First-principles data

Calculations on cubic LiZnN (lithium zinc nitride) (space group No. 216) (based on the r2SCAN crystal structure) with G0W0 from r2SCAN yield a theoretical band gap of 2.0 eV. In the lab, it shows a band gap of 1.91 eV (at an unstated temperature).

Calculations on monoclinic Zn2MoO7Se (space group No. 4) (based on the r2SCAN crystal structure) with LC-ωPBE yield a theoretical band gap of 10.8 eV.